ilmenite-type zinc metatitanate; HSE; calculated E_gap: 4.86 eV; vs lab value: band gap = 3.1 eV
rhombohedral Zr2Pt2GeSi (#160); B3PW91; calculated E_gap: 2.10 eV
Ag2CdSnS4 (I-42m); mBJ; calculated E_gap: 1.26 eV
InPbSb2 (R-3m); HSE; ΔEf: 0.03 eV per atom
rhombohedral LaCeNi2O6 (#155); GGA-PBEsol; ΔEf: -2.26 eV per atom
MgZn3Si2O8 (Cm); r²SCAN; calculated E_gap: 3.39 eV
OsTlCl6 (R-3m); r²SCAN (remark: doubtful); electron effective mass: 2.66 m0
purple plague (AuAl2) (#225), biaxially strained by -1% in the (111) plane; r²SCAN; cell volume per atom: 17.9 Å^3/atom; vs lab value: unstrained AuAl2 (Fm-3m): volume = 18.00 Å³/atom (diffraction)
Pt3Ag2Cu (P-3m1); r²SCAN; lowest ω_opt(Γ) (< 0 if imaginary): 32.22 1/cm
WTiSiGe3 (Amm2); LAK; ΔEf: -0.01 eV per atom
tetragonal RhNiMg2 (#123); GGA-PBEsol; mean density of states in a window of roughly ±0.4 eV centred on EF: 0.520 states/eV per atom
NiAs-type chromium(II) sulfide, lattice parameters set to NbS values; PBEsol+DMFT; largest local d moment surviving at long times in the paramagnet: 3.682 μ_B; maximum short-time (τ = 0) d-shell moment: 3.864 μ_B
orthorhombic SrZnInGa2 (#44); GGA-PBEsol; polycrystalline P-wave velocity: 3.885 km s⁻¹; aggregate shear-wave velocity VS: 2.210 km s⁻¹; ΘD (elastic): 262.3 K
hexagonal Ti2ZnAl3 (#194), lattice parameters set to Sc2ZnAl3 values; HSE; mean density of states in a window of roughly ±0.4 eV centred on EF: 0.481 states/eV per atom
tetragonal RbAgH3 (#139); HSE; elastic constant C13: 8.11 GPa; elastic constant C33: 25.41 GPa; elastic constant C44: 11.58 GPa; Poisson's ratio (Hill): 0.196; polycrystalline P-wave velocity: 2.550 km s⁻¹; aggregate shear-wave velocity VS: 1.568 km s⁻¹
cubic KRhO2 (#227); PET-MAD-S 1.6 (machine-learned potential); cell volume per atom: 12.3 Å^3/atom
monoclinic BaAuO2 (#12), lattice parameters set to CaAuO2 values; HSE; ⟨dNN⟩: 2.084 angstrom; avg. NN distance at the Ba site (6 neighbors): 2.486 angstrom
C11b Ti2Pd; DFT-LDA; in-plane ρ0 × λ (⊥ c): 10.15 10⁻¹⁶ Ω m²; ρλ product along [001]: 13.22 10⁻¹⁶ Ω m²
monoclinic HfZr2O6 (#8); r²SCAN; calculated min. direct gap: 4.565 eV
Mg2YPd3 (P4/mmm); HSE; lowest ω_opt(Γ) (< 0 if imaginary): 74.67 1/cm
beta-molybdenum monoboride, biaxially strained by +1% in the (010) plane; PBEsol+DMFT; largest local d moment surviving at long times in the paramagnet: 0.096 μ_B; maximum short-time (τ = 0) d-shell moment: 1.720 μ_B; QP mass enhancement: 1.088
hexagonal NaBrF2 (#194), under uniaxial strain of -1.5% in the [0001] direction, other dimensions fixed; r²SCAN; lowest ω_opt(Γ) (< 0 if imaginary): -47.77 1/cm; average electronic part of the relative permittivity: 2.380; static refractive index n(0) averaged over directions: 1.543; birefringence Δn (ne − no): 0.266
orthorhombic In4AlP4As (#44), biaxially strained by +3% in the (010) plane; PET-OMAD-S (machine-learned potential); lowest ω_opt(Γ) (< 0 if imaginary): 49.83 1/cm
triclinic Bi4O7 (#2), biaxially strained by +2% in the (001) plane; MACE-MPA-0 (machine-learned potential); cell volume per atom: 16.6 Å^3/atom; vs lab value: unstrained Bi4O7 (P-1): volume = 15.47 Å³/atom (diffraction)